compound, symmetry, system, method, remark, result, observed
ZnLi3, "Fm-3m, #225", -, AM05, -, density of states within about 0.2 eV of the Fermi level 0.439 states/eV per atom; mean Fermi velocity 7.613 10⁵ m/s, -
SnNiMn, "F-43m, #216", -, PBEsol+SOC, -, "density of states within about 0.2 eV of the Fermi level 0.558 states/eV per atom; largest spin moment on one atom 3.257 μB; largest orbital moment on one atom, in size 0.019 μB", -
ZnKRbTe, "F-43m, #216", -, DFT-PBEsol, -, elastic constant C44 12.72 GPa; Poisson's ratio (Hill average) 0.264; longitudinal speed of sound in a polycrystal 2.749 km/s; transverse speed of sound in a polycrystal 1.557 km/s; elastic Debye temperature 157.3 K, -
Cu3Pd2Ni2Fe, "P4mm, #99", -, PET-OMat-S (machine-learned potential), -, bulk modulus 159 GPa, -
BiSnGa, "I4mm, #107", +1% biaxial strain in the (100) plane, DFT-r2SCAN, -, volume 26.0 Å³ per atom, -
GaBN2, "P-6m2, #187", at 2 GPa, HSE06+D3, doubtful, hole mass (harmonic mean over directions) 0.526 m_e, -
Sn3AlY12, "P4/mmm, #123", +2.25% shear strain between [110] and [001], TM, -, density of states within about 0.4 eV of the Fermi level 1.314 states/eV per atom, -
ScBiRu2O6, C2/m, -, DFT-r2SCAN, -, formation energy -1.38 eV per atom, -
Ni9Co2Fe, "P4/mmm, #123", -, EAM (force field), -, volume 11.0 Å³ per atom, -
PtSc6Se2, "P-62m, #189", on the lattice of Sc6PtTe2, r2SCAN+SOC, -, density of states within about 0.2 eV of the Fermi level 1.143 states/eV per atom, -
germanium disulfide (GeS2), "P2_1/c, #14", -, HSE06+D3, -, volume 25.6 Å³ per atom, GeS2 (I-42d): volume = 22.88 Å³/atom (diffraction)
PtLi4O4, "I4/m, #87", -, BEEF-vdW, doubtful: it relaxed to a cell whose proportions differ from the given one's by over 8%, density of states within about 0.2 eV of the Fermi level 1.125 states/eV per atom, -
Ir4Fe3Si, "I4/mmm, #139", -, AM05, -, density of states within about 0.4 eV of the Fermi level 0.901 states/eV per atom; largest spin moment on one atom 2.937 μB, -
CoPt12Ni3, P4/mmm, on the lattice of CoPt12Pd3, DFT-PBEsol, -, magnetic moment 0.37 μB per atom, -
Pt2PdCo3, "Amm2, #38", spins alternating (010) planes, DFT-r2SCAN, -, density of states within about 0.4 eV of the Fermi level 0.903 states/eV per atom; largest spin moment on one atom 2.149 μB, -
Zn4CdO5, "I4/mmm, #139", -2% biaxial strain in the (001) plane, DFT-r2SCAN, -, volume 10.4 Å³ per atom, -